Computed values

Q: What does PBEsol give for Cd<sub>2</sub>BeO<sub>3</sub> in Imm2 (-2.4% biaxial strain in the (001) plane)?
A: The mean atomic volume is 12.0 A^3/atom.

Task: estimate the MACE-MPA-0 (machine-learned potential) result for AlGa<sub>2</sub>BSb<sub>4</sub> in P3m1 (-1% biaxial strain in the (0001) plane).
Answer: mean atomic volume 26.4 A^3/atom

Task: estimate the PBEsol result for Mo<sub>4</sub>GeSn<sub>3</sub> in P-6m2.
Answer: mean atomic volume 17.6 A^3/atom

Q: What does LAK give for MgSr<sub>2</sub>BaO in P4/mmm?
A: The mean atomic volume is 32.5 A^3/atom.

Task: estimate the PBEsol result for Hg<sub>2</sub>Ag<sub>4</sub>CaSr<sub>5</sub> in C2/m.
Answer: mean atomic volume 28.2 A^3/atom

Task: estimate the HSE06 result for Al<sub>2</sub>Cu<sub>3</sub>Ni<sub>2</sub> in C2/m.
Answer: mean atomic volume 12.0 A^3/atom

Task: estimate the MS0 result for silver zinc phosphate in I-4 (-0.8% biaxial strain in the (001) plane).
Answer: mean atomic volume 14.3 A^3/atom
Experiment gives unstrained AgZnPO4 (P21/c) a volume of 14.08 Å³/atom (296 K, diffraction).

Q: What does r2SCAN give for zinc hexafluorotitanate in Fm-3m?
A: The mean atomic volume is 14.6 A^3/atom.